Calculated properties

formula; symmetry; case; theory; remark; result; measured
IrZnIn2; P63/mmc; -; r²SCAN+SOC; -; energy of formation -0.23 eV/atom; -
α-GaN; -; -2.4% uniaxial deformation along [1-100]; DFT-PBEsol; without LO-TO splitting; top optical phonon 684 cm-1; unstrained GaN (P63mc): highest zone-centre phonon 692 cm⁻¹ (300 K, inelastic x-ray scattering)
BaCa2LaNi; P4/mmm; -; optB88-vdW; -; density of states within about 0.2 eV of the Fermi level 0.964 states/eV per atom; -
In3GaP3Sb; Pm; -; BEEF-vdW; -; volume 27.7 Å³/atom; -
Mg3P2; P-3m1; -; AM05; -; calculated smallest direct gap 1.801 eV; Mg3P2 (Ia-3): band gap 1.6 eV (approximate value)
RhIn2; Cmc21; +1.5% uniaxial deformation along [001]; MS-B86bl; -; density of states within about 0.2 eV of the Fermi level 0.383 states/eV per atom; -
Zr4SiSn; I422; -; DFT-HSE06; doubtful: it includes the strain energy of another functional's geometry; energy of formation -0.66 eV/atom; -
CoRhPt4Al6; I4/mmm; -; PET-OMat-S (machine-learned potential); -; bulk modulus 152 GPa; -
MgZnTe2; I-42d; -; rev-vdW-DF2; doubtful: it includes the strain energy of another functional's geometry; energy of formation -0.64 eV/atom; -
NiAu3In2; P-3m1; -; AM05; -; volume 17.2 Å³/atom; -
Cs2HgTe; Fm-3m; -; DFT-r2SCAN; -; energy of formation -0.93 eV/atom; -
Sn2PbSi5; Cmm2; -; DFT-HSE06; doubtful: it includes the strain energy of another functional's geometry; energy of formation 0.24 eV/atom; -